formula  space group  system  method  result
Rh$_{5}$Ga$_{6}$(0 1 1) surface  Immm, No. 71  -  DFT (r2SCAN)  surface energy 1.47 J/m²
Sc$_{2}$TeSe$_{2}$  Immm, No. 71  pH: 7  a Pourbaix diagram (r2SCAN+rVV10, with tabulated energies of ions and oxides)  driving force to decompose in water at pH 7 and 1.23 V 4.29 eV per atom; share of its atoms other than O and H that dissolve or leave as gas at pH 7 and 1.23 V 40 %; volume of the solids with oxygen that it turns into at pH 7 and 1.23 V, over its own 0.8
Ta$_{4}$V$_{9}$(10$\bar{1}$7) surface  R$\bar{3}$m, No. 166  -  DFT (r2SCAN)  surface energy 2.75 J/m²
Mn$_{4}$Fe$_{3}$Al$_{2}$(1 $\bar{1}$ 0) surface  P$\bar{1}$, No. 2  -  DFT (r2SCAN)  surface energy 1.97 J/m²